MACE-MPA-0 (machine-learned potential) predicts that GaBPSb (space group No. 156) has a ΔHf of 0.00 eV per atom. rev-vdW-DF2 predicts that AlSrSiH (space group No. 156) has a conduction-band effective mass of 0.26 m0. PBEsol predicts that K4ZnAs2 (space group R-3m) (+1% biaxial strain in the (0001) plane) (remark: without LO-TO splitting) has a highest optical phonon frequency at Γ of 324 cm-1. EAM (force field) predicts that Al2Ti (space group No. 225) has a cell volume per atom of 21.3 Å3/atom. In experiments on Al2Ti (Cmmm), the volume is 16.09 Å³/atom (diffraction).